Computed values

According to PBEsol+D3, calcite calcium carbonate [R-3c, #167] has a mean atomic volume of 12 Å³ per atom. As measured, CaCO3 (R-3c) has a volume of 12.29 Å³/atom (298 K, diffraction).
According to LDA, VBiPb2O6 [P4/mmm, #123] (remark: not the ground state) has a DOS(E_F) of 0.318 states/eV per atom, a spin polarization near the Fermi level of 64.92 % and a largest single-site spin moment (m_max) of 0.851 μB.
According to PBE, WZrHf2C4 [C2/m, #12] (-1.5% biaxial strain in (100), no Poisson relaxation) has a near-Fermi-level density of states (DOS, window half-width ≈ 0.2 eV) of 0.286 states/eV per atom, an E_strain of 11.16 meV per atom and a mean in-plane stress σ_∥ (positive = tensile) of -10.42 GPa.
According to HSE06@PBE, ZrO2 [P42/nmc] (-3.6% biaxial strain in the (110) plane) has a theoretical band gap E_g of 5.8 eV. As measured, unstrained ZrO2 (tetragonal, P42/nmc) has a band gap of 5.8 eV.